DFT results

Ag2HgI4 (I-42m, No. 121) by BEEF-vdW => E_f -0.45 eV/atom
RbAuH3 (I4/mmm) by optPBE-vdW => E_f -0.21 eV/atom
MnTe2 (P63/mmc, No. 194) by DFT (LDA) (remark: not the ground state; doubtful: it includes the strain energy of another functional's geometry) => E_f 0.07 eV/atom; vs expt.: MnTe2 (Pa-3): formation enthalpy = -124.7 kJ/mol (powder, 298 K, EMF with liquid electrolyte)
CaScSb (P4/nmm, No. 129) by optB88-vdW => E_f -0.87 eV/atom
Cu2GaAlOSe3 (P1) by DFT (r2SCAN) => E_f -0.85 eV/atom
Mg2ZnSSeTe (C2, No. 5) by optB88-vdW (remark: doubtful: it includes the strain energy of another functional's geometry) => E_f -1.09 eV/atom
LuNbS4 (C2/c, No. 15) by DFT (r2SCAN) => E_f -1.51 eV/atom
ZrGaInAl (Pmmm, No. 47) by hybrid DFT (HSE06) => E_f -0.38 eV/atom
Sc3PtGa5 (P-62m, No. 189) by MS-B86bl => E_f -0.85 eV/atom
ordered SrMgAgSi1.5Ge0.5 (C2, No. 5) by PET-MAD-S 1.6 (machine-learned potential) => E_f -0.41 eV/atom
Sr2Ag (I4/mcm, No. 140) by vdW-DF3-opt1 => E_f -0.22 eV/atom
AgInS2 (R-3m, No. 166) by vdW-DF2 => E_f -0.50 eV/atom
Au4CuGaAs (P4/mmm, No. 123) by DFT-PBEsol => E_f 0.01 eV/atom
H4NI (P4/nmm, No. 129) by BEEF-vdW => E_f -0.43 eV/atom; vs expt.: H4NI (cubic, Fm-3m): formation enthalpy = -201.7 kJ/mol (298 K)
ordered Sr1.5Ca1.5Ag2Zn (C2/m, No. 12) by PET-OMAD-S (machine-learned potential) => E_f -0.21 eV/atom
MgZn2CdTe4 (Pm) by WC => E_f -0.41 eV/atom
Rb2SnBrI3 (Immm, No. 71) by r²SCAN+D3(BJ)-ATM => E_f -1.46 eV/atom
ordered ScTe0.5Se0.5 (R3m, No. 160) by PET-OMat-S (machine-learned potential) => E_f -1.39 eV/atom
Cs2SrMnI4Br2 (I4/mmm, No. 139) by DFT-PBEsol => E_f -1.51 eV/atom
B4PBiSb2 (R3m, No. 160) by PET-OMAD-S (machine-learned potential) => E_f 0.40 eV/atom
CdHg2S3 (Cmc21) by MACE-MPA-0+D3(BJ) (machine-learned potential) => E_f -0.36 eV/atom
Na2Li2CaP2 (R-3m, No. 166) by PET-OMAD-S (machine-learned potential) => E_f -0.69 eV/atom
Rh3Ga (P63/mmc, No. 194) by hybrid DFT (HSE06) => E_f -0.44 eV/atom
Ta3V2 (I4/mmm, No. 139) by PET-OMat-S (machine-learned potential) => E_f 0.03 eV/atom